First-principles data

RbFeBr3 (space group C2/c) / r²SCAN+U+rVV10 / formation energy: -1.3 eV per atom
rhombohedral GdScO3 (space group #167) / r2SCAN / Néel temperature: 5.3 K / molecular-field ordering temperature: 6.9 K / asymptotic Curie temperature: -4.6 K / magnon band width: 0.55 meV / maximum spin-wave velocity: 0.19 km/s / lowest spin-wave speed c_min: 0.15 km/s; vs measured: GdScO3 (Pnma): Néel temperature = 2.6 K (by magnetisation and heat capacity, on a single crystal), Curie-Weiss temperature = -6 K (approximate, Curie-Weiss fit 1.2-80 K, magnetic susceptibility)
hexagonal BaEu6H2Si3B6O26 (space group #183) / r2SCAN / saturation magnetisation μ_0M_s: 0.88 T
Sr5Pd2Sn (space group I4/mcm) / r2SCAN / C11: 49.0 GPa / C12: 27.3 GPa / C13: 22.2 GPa / C33: 43.4 GPa / C44: 18.4 GPa / C66: 15.6 GPa
triclinic C10H4CuN5O2 (space group #2) / r²SCAN+rVV10 / density: 1.91 g/cm³
monoclinic Ni5Al (space group #12) / r2SCAN / Al-site Vzz: -0.24 ×10²¹ V/m² / η of the EFG at Al: 0.44 / unsigned quadrupole coupling constant (QCC) of Al: 0.844 MHz / highest pure quadrupole resonance frequency of aluminum: 0.244 MHz
orthorhombic GdPS (space group #62) / r2SCAN / C44: 43.4 GPa / C55: 43.4 GPa / C66: 47.6 GPa
cubic Rb4KZn3F12 (space group #229) / r2SCAN / formation energy: -2.7 eV per atom
tetragonal Y5Zn2Te (space group #140) / r2SCAN / worst-axis resistivity scaling figure of merit ρ0 × λ: 51.3 ×10⁻¹⁶ Ω m² / transport spin polarisation: 14 %
rhombohedral Sr3Pd7Al2 (space group #166) / r2SCAN / distance between the nearest palladium and aluminum atoms: 2.49 Å / nearest-neighbour Pd–Pd distance: 2.81 Å / distance between the nearest strontium and aluminum atoms: 3.28 Å / distance between the nearest strontium and palladium atoms: 3.28 Å
monoclinic NiCu3 (space group #12) / r2SCAN / C44: 93.0 GPa / C55: 73.5 GPa / C66: 47.6 GPa / C15: 13.9 GPa / C25: 27.0 GPa / C35: -40.3 GPa
rhombohedral La2Co3Sn (space group #166) / r2SCAN / unsigned quadrupole coupling constant (QCC) of Co: 22.4 MHz / highest pure quadrupole resonance frequency of cobalt: 4.45 MHz / Sn-site Vzz: 12.9 ×10²¹ V/m² / η of the EFG at Sn: 0.00